r2SCAN meta-GGA run on BKMgO3 (201) surface (space group P213) finished: E_surf = 0.84 J m⁻²
r2SCAN meta-GGA run on ordered Ga0.75Al0.25N (space group P-4m2) finished: magnetic moment = 0.00 Bohr magnetons per atom
r2SCAN meta-GGA run on ordered Ga0.5Al0.5Sb (space group P-4m2), neutral vacant Al site (Va_{Al}), at the Al-rich extreme finished: defect formation enthalpy ΔH_f = 2.85 eV
HSE06 hybrid DFT run on Al2C3N6 (space group R-3c) finished: calculated smallest direct gap = 4.20 eV
r²SCANh run on Nb7O28Sn8Ta (space group Cm) finished: formation energy from the elements = -2.28 eV atom⁻¹
HSE06, as a correction to r²SCAN+rVV10 run on AgKS3Te (111) surface (space group P21/c) finished: ionisation energy (IE) of the most stable crystal face calculated with HSE06 = 5.65 eV, EA (HSE06) = 2.93 eV
an estimate of Ce³⁺'s light (r²SCAN+U ΔSCF and a learned potential's force constants) run on Ba2Y(BO3)2Cl (space group P21/m) finished: predicted Stokes shift ΔS of the Ce³⁺ activator = 0.22 eV, estimated FWHM of each of the two Ce³⁺ emission bands at 300 K = 206 meV
r2SCAN meta-GGA run on H4LiNa2Rh (space group Cmcm) finished: volume per atom = 12.0 Å3/atom
DFT (PBEsol) run on CuAl7Ti8N16 (space group P-1), (10-3) surface finished: E_surf = 1.39 J m⁻²
HSE06 hybrid DFT run on BaSr3Ti4O12 (space group Pmm2) finished: calculated energy band gap = 3.59 eV; vs measured: Ba0.25Sr0.75TiO3 (alloy, Pm-3m): band gap 3.4 eV (film, UV-vis spectrophotometry)
r²SCAN+U run on O12V2Y5 (space group P-1) finished: G = 78 GPa, Young's modulus (Y) = 200 GPa
r2SCAN meta-GGA run on O24Pb8SnTi3Zr4 (100) surface (space group I4mm) finished: E_surf = 0.85 J m⁻²
HSE06 hybrid DFT run on LaO10Sr3V3 (space group P4/mmm) finished: calculated energy band gap = 0.00 eV
RPBE run on MnP-type RhSb (101) surface finished: adsorption energy of CO calculated with the RPBE functional = -1.09 eV
r2SCAN meta-GGA run on PbMgO3 (space group R3c) finished: K_0 = 135 GPa
r²SCAN+U+rVV10 run on CoGa2O4 (cobalt gallate) (space group Fd-3m) finished: largest local moment = 2.51 μB, saturation magnetic polarisation J_s = 0.00 T, lowest energy among non-FM spin configurations, referenced to FM = -10 meV per magnetic atom